Calculated properties

MS2 gives Sr2AuP in R3m (remark: doubtful) a hole mass (harmonic mean over directions) of 1.617 m_e. DFT-LDA gives LaSc2In3 in P4/mmm a density of states within about 0.2 eV of the Fermi level of 0.651 states/eV per atom. HISS+SOC gives NbRuCu in P6₃/mmc a volume of 14.1 Å³/atom. rVV10 predicts that KPN2 in Fd-3m (remark: without LO-TO splitting) has a top optical phonon of 1280 cm-1. In the lab, ZnCN2 (I-42d) shows a volume of 13.16 Å³/atom (293 K, diffraction). r²SCAN gives zinc carbodiimide (ZnCN₂) in I4̄2d a volume of 13.1 Å³/atom. In experiments on unstrained AgAlSe2 (chalcopyrite, I-42d), the band gap is 2.55 eV. r²SCAN+D4 predicts that chalcopyrite AgAlSe2 in I-42d (-1% uniaxial strain along [100]) has a computed band gap of 1.83 eV. GGA-PBEsol gives ordered NiSn₀.₅Ge₁.₅ in Pn3̄m a bulk modulus of 115 GPa. r²SCAN predicts that hafnium(IV) fluoride (HfF₄) in Fdd2 (remark: without LO-TO splitting) has a top optical phonon of 666 cm-1.